In2AsN in P-4m2, under biaxial strain of -1% in the (001) plane
functional: vdW-DF
remark: doubtful
electronic DOS in a window of about ±0.2 eV centered on the Fermi energy: 0.159 states/eV per atom

LuTl3 in Pm-3m
functional: DFT-r2SCAN
remark: doubtful
electronic DOS in a window of about ±0.2 eV centered on the Fermi energy: 0.465 states/eV per atom

La2PdNiGa4 in Amm2
functional: DFT (LDA)
electronic DOS in a window of about ±0.2 eV centered on the Fermi energy: 0.674 states/eV per atom

MnFe3 in Pmm2, +1.6% biaxial strain in the (010) plane, other dimensions held
functional: DFT-r2SCAN
electronic DOS in a window of about ±0.2 eV centered on the Fermi energy: 1.112 states/eV per atom
mean Fermi speed: 3.008 10⁵ m/s
energy difference ΔE with respect to the unstrained lattice: 11.48 meV atom⁻¹
average in-plane stress (tensile positive): 11.31 GPa

MoPdGe in P-62m, under biaxial strain of +1.5% in the (10-10) plane
functional: DFT-PBE
electronic DOS in a window of about ±0.2 eV centered on the Fermi energy: 0.866 states/eV per atom
energy difference ΔE with respect to the unstrained lattice: 5.177 meV atom⁻¹
average in-plane stress (tensile positive): 3.607 GPa

HfZr2N3 in I4/mmm
functional: WC
electronic DOS in a window of about ±0.2 eV centered on the Fermi energy: 0.317 states/eV per atom

AgCu in P4/mmm, +3% strain along [001], no Poisson relaxation
functional: DFT (LDA)
electronic DOS in a window of about ±0.2 eV centered on the Fermi energy: 0.270 states/eV per atom
mean Fermi speed: 10.32 10⁵ m/s

InBPAs in Pmm2
functional: DFT-PBE
remark: doubtful
electronic DOS in a window of about ±0.2 eV centered on the Fermi energy: 0.086 states/eV per atom

TaTi3Si4 in Pmmm
functional: DFT (LDA)
electronic DOS in a window of about ±0.2 eV centered on the Fermi energy: 0.563 states/eV per atom

WAl in P-6m2
functional: LDA (VWN)
electronic DOS in a window of about ±0.2 eV centered on the Fermi energy: 0.621 states/eV per atom
mean Fermi speed: 6.276 10⁵ m/s

simple cubic bismuth in Pm-3m
functional: r2SCAN+D4
electronic DOS in a window of about ±0.2 eV centered on the Fermi energy: 0.528 states/eV per atom
mean Fermi speed: 17.78 10⁵ m/s
G_H: 20.51 GPa
VRH Young's modulus: 54.51 GPa
C11: 136.4 GPa
C12: 11.36 GPa
experimental value: Bi (R-3m): shear modulus = 12 GPa (static), Young's modulus = 31.9 GPa (293 K)

Zr3Bi in P63/mmc
functional: MS2
electronic DOS in a window of about ±0.2 eV centered on the Fermi energy: 1.211 states/eV per atom

B2 HfRu
functional: DFT-PBEsol
electronic DOS in a window of about ±0.2 eV centered on the Fermi energy: 0.228 states/eV per atom
mean Fermi speed: 7.339 10⁵ m/s

FeNiTe2 in P-3m1
functional: DFT-PBEsol
electronic DOS in a window of about ±0.2 eV centered on the Fermi energy: 0.950 states/eV per atom
mean Fermi speed: 3.024 10⁵ m/s

B20 MnSi in P213
functional: DFT-r2SCAN
electronic DOS in a window of about ±0.2 eV centered on the Fermi energy: 0.394 states/eV per atom
spin polarization near E_F: -6.13 %
maximum atom-resolved spin moment: 2.157 μB
experimental value: ordered moment = 0.4 μB (cubic B20, for Mn, 0 K)

La3Al in P6_3/mmc, same cell size and shape as Ce3Al
functional: DFT-r2SCAN
electronic DOS in a window of about ±0.2 eV centered on the Fermi energy: 1.010 states/eV per atom